According to PET-OMat-S (machine-learned potential), Heusler Co2MnSb (Fm-3m) has a formation energy per atom of -0.09 eV atom⁻¹.
At the RPA@r²SCAN level, tetragonal Ru-Al compound RuAl2 (P4/mmm) shows a formation energy per atom of -0.51 eV atom⁻¹.
According to PET-OMAD-S (machine-learned potential), triclinic Ta-Ti-W compound TaTiW8 (P-1) has a formation energy per atom of -0.05 eV atom⁻¹.
According to PBEsol+D3(BJ), ZnCdH2O2F2 (Pm) (remark: doubtful: it includes the strain energy of another functional's geometry) has a formation energy per atom of -1.59 eV atom⁻¹.
According to PBEsol, cubic Cu-In compound CuIn2 (Fm-3m) has a formation energy per atom of -0.03 eV atom⁻¹.
At the N12 level, tetragonal Ta-Pd compound TaPd2 (I4/mmm) shows a formation energy per atom of -0.40 eV atom⁻¹.
According to PBEsol, hexagonal AlN (aluminum nitride) (P63/mmc) has a formation energy per atom of -1.20 eV atom⁻¹. In the lab, AlN (P63mc) shows a formation enthalpy of -318 kJ/mol (298.15 K).
At the PET-MAD-S 1.6 (machine-learned potential) level, GaB4As4Sb (Imm2) shows a formation energy per atom of 0.02 eV atom⁻¹.
At the OFR2 level, orthorhombic ZrTi3C4 (zirconium titanium carbide) (Pmmm) shows a formation energy per atom of -0.98 eV atom⁻¹.
At the PBEsol level, tetragonal MgLaAuGe2 (magnesium lanthanum gold germanide) (I-4m2) shows a formation energy per atom of -0.67 eV atom⁻¹.
At the MACE-MPA-0 (machine-learned potential) level, Zr2PdAg3In2 (P-4m2) shows a formation energy per atom of -0.29 eV atom⁻¹.
At the PBEsol level, tetragonal Ba8Ge2AsP (I4/mmm) shows a formation energy per atom of -0.69 eV atom⁻¹.
According to r²SCAN+D4, CdHg2Se3 (Cmc21) has a formation energy per atom of -0.40 eV atom⁻¹.
At the r²SCAN+D3(BJ)-ATM level, triclinic C2INO (P-1) shows a formation energy per atom of 0.04 eV atom⁻¹.
According to MS-PBEl, Hg6ZnS2Se5 (R3m) (remark: doubtful: it includes the strain energy of another functional's geometry) has a formation energy per atom of -0.21 eV atom⁻¹.
According to PBEsol, rhombohedral Ta2Nb2C3 (tantalum niobium carbide) (R3m) has a formation energy per atom of -0.62 eV atom⁻¹.
According to r2SCAN, monoclinic SnCu2STeSe (P21) has a formation energy per atom of -0.28 eV atom⁻¹.
At the PET-OMat-S (machine-learned potential) level, trigonal Ti3HfAl2C2 (titanium hafnium aluminum carbide) (P3m1) shows a formation energy per atom of -0.71 eV atom⁻¹.
At the LDA level, tetragonal W-Ir-Al compound WIr5Al4 (P4/mmm) (remark: doubtful: it includes the strain energy of another functional's geometry) shows a formation energy per atom of -0.77 eV atom⁻¹.
According to MS2, NbAl5 (P6322) (remark: doubtful: it includes the strain energy of another functional's geometry) has a formation energy per atom of -0.22 eV atom⁻¹.
According to r2SCAN, orthorhombic NiB (nickel boride) (Cmcm) has a formation energy per atom of -0.25 eV atom⁻¹. Experiment gives it a formation enthalpy of -46 kJ/mol (quoted from thermochemical reference data).
At the LDA level, monoclinic GaSb3Se3Te3 (Pm) (remark: doubtful: it includes the strain energy of another functional's geometry) shows a formation energy per atom of -0.17 eV atom⁻¹.
According to PBEsol, tetragonal Zr-Pd compound ZrPd2 (I4/mmm) has a formation energy per atom of -0.77 eV atom⁻¹.
At the PET-OMat-S (machine-learned potential) level, tetragonal Ti-Ru-Cu compound Ti4RuCu (P4/mmm) shows a formation energy per atom of -0.30 eV atom⁻¹.